Formula & Symmetry & Case & experiment & Method & Remark & Highest zone-center phonon [cm-1] \\
\hline
RhPd & P4/mmm & - & - & GGA-PBE & without LO-TO splitting & 219 \\
AlBN2 & P-6m2 & - & - & PBE+D4 & without LO-TO splitting & 1207 \\
Mg2HfGeO6 & R3, No. 146 & - & - & MACE-MPA-0 (machine-learned potential) & without LO-TO splitting & 666 \\
wurtzite CdSe & P63mc & +2% uniaxial strain along [0001] & - & GGA-PBEsol & without LO-TO splitting & 181 \\
2H-PbI2 & - & - & PbI2 (P-3m1): highest zone-centre phonon 93.97 cm⁻¹ (film, Raman spectroscopy) & r2SCAN+rVV10 & without LO-TO splitting & 114 \\
TiAl2 & Cmmm & +2.4% uniaxial strain along [100], other dimensions held & - & MEAM (force field) & without LO-TO splitting & 358 \\
Hf2WMoN4 & P4mm, No. 99 & - & - & PET-OMat-S (machine-learned potential) & without LO-TO splitting & 590 \\
BiYO2Te & I4mm, No. 107 & +2.4% [100] uniaxial strain, lateral dimensions fixed & - & PBE+D3(BJ) & without LO-TO splitting & 452 \\
RhIr2NbO8 & Imm2, No. 44 & - & - & MACE-MPA-0 (machine-learned potential) & without LO-TO splitting & 709 \\
BaPtSi3 & I4mm & - & - & PET-MAD-S 1.6 (machine-learned potential) & without LO-TO splitting & 340 \\
NdTe & Fm-3m, No. 225 & - & - & PET-OMat-S (machine-learned potential) & without LO-TO splitting & 144 \\
HfZrGe2O8 & C222, No. 21 & - & - & SevenNet-l3i5 (machine-learned potential) & without LO-TO splitting & 826 \\
AgCrSe2 & R3m, No. 160 & biaxially strained by -0.5% in the (0001) plane & unstrained AgCrSe2 (R3m): highest zone-centre phonon 263.7 cm⁻¹ (single crystal, in the basal plane, 14 K, infrared reflectivity) & GGA-PBE & without LO-TO splitting & 267 \\
Cs2MoNaF6 & Fm-3m, No. 225 & biaxially strained by -1.2% in the (111) plane & - & GGA-PBE & without LO-TO splitting & 486 \\
Bi2Te2Se & - & 2D form, isotropic in-plane strain of +0.8% & - & PET-MAD-S 1.6 (machine-learned potential) & without LO-TO splitting & 165 \\
zinc-blende GaP & F-43m, No. 216 & biaxially strained by -1% in the (001) plane & unstrained GaP (F-43m): highest zone-centre phonon 366 cm⁻¹ (300 K, infrared reflectivity) & GFN1-xTB (tight binding) & without LO-TO splitting & 307 \\
Ni3Si & Pm-3m, No. 221 & biaxially strained by +1% in the (001) plane & - & GGA-PBEsol & without LO-TO splitting & 335 \\
LaYAl2O6 & R32 & - & - & LAK & without LO-TO splitting & 762 \\
Ag4AsCl & R-3m, No. 166 & - & - & PET-MAD-S 1.6 (machine-learned potential) & without LO-TO splitting & 206 \\
Cd5S3Se2 & R3m & +2% biaxial strain in the (0001) plane, other dimensions held & - & PET-OMAD-S+D3(BJ) (machine-learned potential) & without LO-TO splitting & 286 \\
ZnTiH6 & Imma, No. 74 & - & - & PET-OMat-S (machine-learned potential) & doubtful: it relaxed to a cell whose proportions differ from the given one's by over 8%; without LO-TO splitting & 1606 \\
HfAlB4 & Pmmm, No. 47 & - & - & PET-OMat-S (machine-learned potential) & without LO-TO splitting & 941 \\
NiO & P42/mmc & - & NiO (R-3m): highest zone-centre phonon 398.6 cm⁻¹ (295 K, infrared reflectivity) & SevenNet-0 (machine-learned potential) & without LO-TO splitting & 370 \\
cubic SrSnO3 & Pm-3m & - & - & GGA-PBE & without LO-TO splitting & 653 \\